Calculated properties

optB86b-vdW predicts that aluminum arsenide (remark: without LO-TO splitting) has a highest zone-center phonon frequency of 351 cm-1. Measurements on it find a highest zone-centre phonon of 363 cm⁻¹ (zinc blende, Raman).
PET-OMAD-S (machine-learned potential) predicts that CaC2 (space group I4/mmm) (+2.4% biaxial strain in the (100) plane, other dimensions held) (remark: without LO-TO splitting) has a highest zone-center phonon frequency of 1835 cm-1. Experimentally, unstrained CaC2 (I4/mmm) has a highest zone-centre phonon of 1858 cm⁻¹ (Raman).